First-principles data

formula, space group, case, method, result, experiment
Cu2RhPt, "Fm-3m, cubic", -, r²SCAN, magnetic moment per atom 0.4 Bohr magnetons per atom, -
In8Pd3Ni, "Pm-3m, cubic", -, PBEsol, V/N 21 Å³/atom, -
AlMoTi2, "P42/mmc, tetragonal", -, HSE06, electronic density of states near the Fermi level (within about 0.2 eV) 1.034 states/eV per atom, -
Mo3Rh, Immm, -, optB88-vdW, electronic density of states near the Fermi level (within about 0.2 eV) 1.038 states/eV per atom; ⟨vF⟩ 3.587 10⁵ m/s, -
Mg2SiO4, "P-3m1, trigonal", (0001) in-plane biaxial strain of +0.5%, PET-OMat-S (machine-learned potential), V/N 11 Å³/atom, "unstrained Mg2SiO4 (Pnma): volume = 10.37 Å³/atom (295 K, diffraction)"
ordered Mg0.2Zn0.8S, "R3m, rhombohedral", -, PET-OMAD-S+D3(BJ) (machine-learned potential), arithmetic mean of the Voigt and Reuss shear moduli 27.99 GPa; modulus of elasticity (Hill average) 74.80 GPa; C11 123.0 GPa; C12 56.48 GPa; C13 47.92 GPa; C33 134.6 GPa, -
Al3PtLa, "I4mm, tetragonal", cell parameters taken from SrPtAl3, LDA, electronic density of states near the Fermi level (within about 0.2 eV) 0.530 states/eV per atom, -
RbLaSe2, R-3m, -, PET-OMAD-S (machine-learned potential), V/N 33 Å³/atom, "volume = 33.60 Å³/atom (153 K, diffraction)"
VRuCuAu, Pmmm, -, PET-OMat-S (machine-learned potential), bulk elastic modulus 189 GPa, -
RbK2F3, Immm, -, PBEsol, arithmetic mean of the Voigt and Reuss shear moduli 8.92 GPa; modulus of elasticity (Hill average) 23.89 GPa; Poisson's ratio (Voigt–Reuss–Hill average) 0.340; longitudinal wave velocity of the polycrystalline aggregate 3.540 km/s; transverse elastic wave velocity in the polycrystal 1.745 km/s, -
MoTiZr, "P3m1, trigonal", -, r²SCAN, lowest ω_opt(Γ) (< 0 if imaginary) 150.4 cm-1; ρph(300 K) in the ab plane 108.5 micro-ohm cm; 300 K lattice-scattering resistivity along c 29.62 micro-ohm cm; λep 0.783; mean free path of electrons at 300 K 2.743 nm, -
bismuthinite (Bi2S3), Pnma, +1.5% biaxial strain in the (100) plane, r2SCAN+D3(BJ), lowest ω_opt(Γ) (< 0 if imaginary) 16.49 cm-1, -
NiPrSi, "P4/nmm, tetragonal", -, SevenNet-0 (machine-learned potential), C44 4.26 GPa; Poisson's ratio (Voigt–Reuss–Hill average) 0.393, -
InCuPd2, "P4/mmm, tetragonal", -, r²SCAN, V/N 15 Å³/atom, -
V2W4CN, "P-3m1, trigonal", -, AM05, electronic density of states near the Fermi level (within about 0.2 eV) 0.777 states/eV per atom, -
NiCo5, "P4/mmm, tetragonal", cell parameters taken from Rh5Ni, PBEsol, magnetic moment per atom 1.6 Bohr magnetons per atom, -